r²SCAN predicts that LaSc3 [Imm2] has a cell volume per atom of 28 Å3/atom.

r²SCAN+rVV10 predicts that CsTlGeI4 [I4mm] has a cell volume per atom of 43 Å3/atom.

r²SCAN gives Cr3Ga [Pm-3n] a cell volume per atom of 14 Å3/atom. When it is measured, the volume is 12.58 Å³/atom (diffraction).

r²SCAN+U gives Rb3Cu2ZnF9 [C2] a cell volume per atom of 14 Å3/atom.

r²SCAN+rVV10 gives C12H12CoN10O2 [P21/c] a cell volume per atom of 10 Å3/atom.

r²SCAN gives Ca3PtO6 [R-3] a cell volume per atom of 14 Å3/atom.

r²SCAN predicts that Rb3PdH5 [P4/mbm] has a cell volume per atom of 20 Å3/atom. In experiments on it, the volume is 20.24 Å³/atom (diffraction).

r²SCAN+rVV10 gives Mn2GeTe4 [Pnma] a cell volume per atom of 29 Å3/atom.

r²SCAN gives Sc2GaP [Cmcm] a cell volume per atom of 19 Å3/atom.

r²SCAN predicts that K2SiH5F [I4mm] has a cell volume per atom of 13 Å3/atom.

r²SCAN gives MgRh2Al2 [P4/mbm] a cell volume per atom of 15 Å3/atom.

r²SCAN+rVV10 predicts that Rb2LiCaI5 [Cmc2_1] has a cell volume per atom of 40 Å3/atom.

r²SCAN+rVV10 gives BaBi2O4 [R-3m] a cell volume per atom of 20 Å3/atom.

r²SCAN gives TiPd4 [I4/m] a cell volume per atom of 15 Å3/atom.

r²SCAN gives La3ScAg4 [P4/mmm] a cell volume per atom of 26 Å3/atom.

r²SCAN predicts that Pd3ZnB [Cc] has a cell volume per atom of 13 Å3/atom.

r²SCAN predicts that YbC6 [P6_3/mmc] has a cell volume per atom of 10 Å3/atom.

r²SCAN gives Sc6MgZr [P4/mmm] a cell volume per atom of 24 Å3/atom.

r²SCAN+rVV10 predicts that C13H15Cl2NO3Ru [P-1] has a cell volume per atom of 10 Å3/atom.

r²SCAN gives ordered ScTe0.5S0.5 [P6_3/mmc] a cell volume per atom of 21 Å3/atom.

r²SCAN predicts that ZrPt6Sn [P4/mmm] has a cell volume per atom of 16 Å3/atom.

r²SCAN predicts that Pd6Ag2BAs [R-3] has a cell volume per atom of 16 Å3/atom.

r²SCAN+U gives FrCrMo2O8 [P-3m1] a cell volume per atom of 19 Å3/atom.

r²SCAN predicts that Ba2ZrTaO6 [Fm-3m] has a cell volume per atom of 14 Å3/atom.